Computed values

In the lab, Ga2O3 (C2/m) shows an electron affinity of 4 eV (single crystal, (100) face, photoemission spectroscopy).
Q: What does r²SCAN give for orthorhombic gallium(III) oxide (1 0 0) in Pbcn (d$_{slab}$ = 11.0 Å)?
A: The electron affinity is 3.85 eV.

Q: What does r²SCAN give for the V$_{Nb}$[0] defect in tetragonal NiNbO$_4$ in I4$_1$md (supercell size: 36 atoms, reference: pure elements)?
A: The formation energy is 15.56 eV.

Q: What does BEEF-vdW give for orthorhombic Ni$_5$Sn (1 0 0) in Cmmm (d$_{slab}$ = 3.7 Å) (remark: doubtful)?
A: The magnetic moment is 0.35 μB per atom.

Task: estimate the r2SCAN-L result for tetragonal In$_2$AlTe$_4$ in I$\bar{4}$2m (remark: doubtful: it relaxed to a cell whose proportions differ from the given one's by over 8%).
Answer: computed band gap 0.00 eV

Task: estimate the r2SCAN+rVV10 result for a 2D sheet of hexagonal PbAt$_2$ in P6$_3$mc (4 monolayers).
Answer: mean distance to the nearest neighbour 3.313 Å, height between the outermost atoms 25.76 Å and mean spacing of the layers 7.271 Å

Task: estimate the r2SCAN+rVV10 result for a (100)-oriented OsK<sub>2</sub>RbO<sub>4</sub> surface in No. 119 (d<sub>slab</sub> = 9.5 Å).
Answer: magnetic moment 0.12 μB per atom

Q: What does PBEsol+DMFT give for triclinic PVS$_4$ in P$\bar{1}$?
A: The largest lasting moment of a d shell in the paramagnet is 0.982 μB and the largest instantaneous moment of a d shell is 1.986 μB.

Q: What does r²SCAN give for V substituting for Hg (site 4 of 4) in Hg7STe6 in I-4m2 (1 in 14)?
A: The substitution energy is 0.03 eV.

Q: What does LDA give for the Nb$_{Ta}$ defect in rhombohedral HfTaC$_2$ in R$\bar{3}$m (on 1 of 7 sublattice sites)?
A: The density of states within about 0.4 eV of the Fermi level is 0.278 states/eV per atom.

Q: What does PET-OMat-S (machine-learned potential) give for tetragonal FeZn in P4/mmm?
A: The volume is 12.7 Å³ per atom.

Q: What does vdW-DF2 give for a neutral N vacancy (site 2 of 2) in BaCuN in P-1 (36-atom cell, from the pure elements) (remark: doubtful: it includes the strain energy of another functional's geometry)?
A: The formation energy is 1.66 eV.

Task: estimate the HSE06 result for rhombohedral SrCaRhGa in R3m (remark: doubtful: it includes the strain energy of another functional's geometry).
Answer: formation energy -0.54 eV per atom

Task: estimate the HSE06 result for Au substituting for Pd in PdNiGe in P4/nmm (25% Au).
Answer: density of states within about 0.4 eV of the Fermi level 0.302 states/eV per atom

Task: estimate the r²SCAN result for trigonal Co$_3$Si$_2$ (0001) in P$\bar{3}$m1 (d$_{slab}$ = 9.3 Å).
Answer: work function 4.43 eV

Q: What does PBEsol+DMFT give for orthorhombic Na$_2$MnBr$_2$Cl$_2$ in Pmm2?
A: The largest lasting moment of a d shell in the paramagnet is 4.881 μB and the largest instantaneous moment of a d shell is 4.893 μB.

Task: estimate the r2SCAN-L result for the V$_{Al}$[0] defect in cubic Sr$_2$HfAlO$_6$ in Fm$\bar{3}$m (supercell size: 40 atoms, reference: pure elements) (remark: doubtful: it includes the strain energy of another functional's geometry).
Answer: formation energy 13.73 eV

Q: What does PBEsol+DMFT give for Fe8Al3 in R-3m?
A: The computed band gap is 0.00 eV.

Q: What does r2SCAN+D3(BJ)-ATM give for rhombohedral Sc$_6$TeO$_{12}$ (11$\bar{2}$0) in R$\bar{3}$ (d$_{slab}$ = 9.2 Å)?
A: The ionization energy is 5.46 eV.

Q: What does HSE06 give for the Ni$_{Mg}$ defect in rhombohedral magnesium cyanamide in R$\bar{3}$m (on 1 of 16 sublattice sites)?
A: The substitution energy is 2.29 eV.

Task: estimate the SOGGA result for tetragonal CoTi$_2$Ge$_2$ (1 0 0) in P4/mbm (d$_{slab}$ = 9.1 Å).
Answer: density of states within about 0.2 eV of the Fermi level 0.596 states/eV per atom

Q: What does PBEsol give for orthorhombic Au$_2$In$_2$Bi (1 0 0) in Cmc2$_1$ (d$_{slab}$ = 8.6 Å)?
A: The surface energy is 0.66 J/m².

Q: What does r2SCAN+rVV10 give for Co substituting for B in h-BN in P63/mmc (1 in 24)?
A: The lattice constant a is 2.514 Å, the lattice constant c is 6.598 Å, the mean distance from the doped site to its 3 nearest neighbours is 1.825 Å and the change in volume per atom is 2.193 %.

Task: estimate the PBEsol result for the As$_{Se}$ defect (site 4 of 6) in monoclinic Cd$_5$HgSe$_6$ in Cm (on 1 of 18 sublattice sites) (remark: doubtful).
Answer: net spin moment of the cell 0.427 μB and largest spin moment on one atom 0.093 μB

Task: estimate the N12 result for monoclinic Cu$_2$InSi (1 0 0) in P2$_1$/m (d$_{slab}$ = 7.9 Å) (remark: doubtful).
Answer: density of states within about 0.2 eV of the Fermi level 0.457 states/eV per atom

Task: estimate the r²SCAN result for orthorhombic Mn$_6$Co$_5$Ge in Cmmm.
Answer: lowest optical phonon at the zone centre (negative if imaginary) 108.3 cm⁻¹

Q: What does r²SCAN give for orthorhombic WSi$_3$O$_8$ in Immm?
A: The formation energy is -2.49 eV per atom.

Q: What does OFR2 give for BaSrMgGa2As4 in Cm (remark: doubtful: it includes the strain energy of another functional's geometry)?
A: The energy of mixing from Sr2MgGa2As4 and Ba2MgGa2As4 in the C2/m structure is 3.537 meV/atom.

Q: What does vdW-DF give for hexagonal Laves phase MgIr$_2$?
A: The density of states within about 0.4 eV of the Fermi level is 0.727 states/eV per atom.

Task: estimate the PBEsol result for orthorhombic CuGeO3 in Pmma (remark: not the ground state).
Answer: largest spin moment on one atom 0.682 μB

Task: estimate the PBEsol+U+SOC result for the Fe$_{Pb}$ defect in beta-lead dioxide (on 1 of 8 sublattice sites).
Answer: net spin moment of the cell 3.963 μB, largest spin moment on one atom 3.637 μB and largest orbital moment on one atom, in size 0.019 μB

Q: What does r²SCAN give for the V$_{Pt}$[0] defect in trigonal Pt$_2$Pd$_7$ in P$\bar{3}$1m (supercell size: 27 atoms)?
A: The mean outward shift of the defect site's first shell of neighbours is -0.051 Å and the largest shift of a host atom is 0.075 Å.

Task: estimate the HSE06 result for the (0001) surface of LaLuO3 in R-3 (10.2 Å film).
Answer: ionization energy 3.48 eV